Mn3SiB (space group Pm-3m) by r²SCAN -> enthalpy of formation -0.03 eV atom⁻¹
CdAl<sub>3</sub>Sb<sub>5</sub> (space group I4<sub>1</sub>/a) by r2SCAN+rVV10 -> atomic volume 31.3 Å3/atom
GdScV<sub>2</sub>Ge<sub>2</sub> (space group I4mm) by r²SCAN (remark: the magnetic order is undecided) -> maximum local magnetic moment 7.10 μB, μ_0M_s 0.73 T, absolute spin polarisation at the Fermi level 31 %, energy gain of the FM state over the most stable alternative spin configuration -104 meV per magnetic atom
ilmenite AgSbO3 (space group R-3) by r²SCAN -> density 6.67 g/cm³, decomposition energy (negative if stable) 19 meV per atom, atomisation energy per atom 3.92 eV atom⁻¹
Cs<sub>3</sub>Fe<sub>2</sub>GaO<sub>6</sub> (space group P2<sub>1</sub>) by r²SCAN -> bulk modulus B<sub>0</sub> 57 GPa
Co<sub>3</sub>RhIn<sub>4</sub>(321) (space group Im-3m) by r²SCAN -> specific surface energy 1.29 J m-2
LaWN<sub>2</sub> (space group P4/mmm) by r²SCAN -> magnetic moment 0.00 μ_B/atom
Zn<sub>4</sub>Ge<sub>4</sub>SbAs<sub>7</sub> (space group F-43m) by r²SCAN -> atomic volume 23.6 Å3/atom
Sr<sub>2</sub>YSnN<sub>3</sub> (space group P2<sub>1</sub>/m) by r²SCAN -> density 5.26 g/cm³, decomposition energy (negative if stable) 61 meV per atom, atomisation energy per atom 4.63 eV atom⁻¹
CaZr<sub>5</sub>C<sub>3</sub> (space group P2/c) by r²SCAN -> density 5.26 g/cm³, decomposition energy (negative if stable) 61 meV per atom, atomisation energy per atom 6.61 eV atom⁻¹, N(E<sub>F</sub>) 0.40 per eV per atom
Cu<sub>2</sub>GeMoO<sub>6</sub> (space group P2<sub>1</sub>/m) by r²SCAN -> enthalpy of formation -1.45 eV atom⁻¹
chalcopyrite CdSiAs2 (space group I-42d) by r2SCAN+rVV10 -> bulk modulus B<sub>0</sub> 71 GPa
K14(TeSe2)(PO4)4 (space group P1), (11-1) surface by r²SCAN (remark: may be polar) -> specific surface energy 0.40 J m-2
LiBa<sub>4</sub>YIr<sub>2</sub>O<sub>12</sub> (space group R-3m) by r²SCAN -> enthalpy of formation -2.37 eV atom⁻¹
LiFe3PdAl5 (space group R3m) by PBEsol (remark: the magnetic order is undecided) -> magnetic moment 0.21 μ_B/atom
L10 FeNi (space group P4/mmm) by r²SCAN -> enthalpy of formation -0.10 eV atom⁻¹
NiScSe (space group P4/nmm) by r2SCAN+rVV10 -> magnetic moment 0.00 μ_B/atom
tetragonal perovskite SrTcO<sub>3</sub> by r²SCAN -> atomic volume 12.4 Å3/atom
FeAl (space group P4/mmm) by r²SCAN -> atomic volume 12.6 Å3/atom; vs observed: FeAl (Pm-3m): volume = 12.32 Å³/atom (diffraction)
Sc<sub>2</sub>MnCo<sub>3</sub> (space group P6<sub>3</sub>/mmc) by rev-vdW-DF2 -> enthalpy of formation -0.35 eV atom⁻¹
Fe<sub>3</sub>Ru<sub>3</sub>Ag (space group C2/m) by r²SCAN (remark: the magnetic order is undecided) -> maximum local magnetic moment 2.99 μB, μ_0M_s 1.02 T, absolute spin polarisation at the Fermi level 24 %, energy gain of the FM state over the most stable alternative spin configuration -1 meV per magnetic atom
Cu<sub>2</sub>Ga<sub>2</sub>O<sub>5</sub> (space group Cmc2<sub>1</sub>) by r²SCAN -> calculated minimum direct energy gap 0.61 eV
CoPtGa<sub>2</sub>O<sub>6</sub> (space group P-31m) by r2SCAN+U -> density 7.64 g/cm³, decomposition energy (negative if stable) 35 meV per atom
Sn<sub>3</sub>SiO<sub>5</sub> (space group P2<sub>1</sub>) by r2SCAN+rVV10 -> calculated minimum direct energy gap 2.27 eV